Calculated properties

Sn4GeSi7 (No. 6) by HSE06 → computed E_g^dir 0.808 eV
Ta2O5 (I4/mmm), at 7.5 GPa by GLLB-SC → computed E_g^dir 3.977 eV; vs observed: Ta2O5 (Amm2) at ambient pressure: band gap = 4.0 eV (powder, diffuse reflectance)
hafnium zirconium titanium oxide (Hf2ZrTiO8) (No. 121) by r2SCAN0 → computed E_g^dir 6.212 eV
magnesium tin oxide (Mg2SnO4) (No. 55) by PBEsol → computed E_g^dir 2.894 eV